Computed values

Ag₂Mn₂OF₆ (space group Fd3̄m, cubic)
functional: DFT-r2SCAN
maximum spin magnetic moment on a single atom: 4.260 μ_B

Li4CuCoO4 (space group P2/m), -0.5% biaxial strain in the (001) plane
functional: RPBE
maximum spin magnetic moment on a single atom: 1.045 μ_B

TiCo2As12 (space group C2/c)
functional: DFT-PBE
maximum spin magnetic moment on a single atom: 0.000 μ_B

InCrO₃ (space group R3c, rhombohedral)
functional: DFT-PBE
maximum spin magnetic moment on a single atom: 2.419 μ_B
experiment: InCrO3 (Pnma): ordered moment 2.5 μB (for Cr, at 1.5 K, by neutron diffraction, on a polycrystal)